How well do first-principles methods describe BaV2TeO8 (P21/c)?

Volume
- calculated, r2SCAN: 15.06 Å³/atom
- experiment: 15.06 Å³/atom (293 K, diffraction)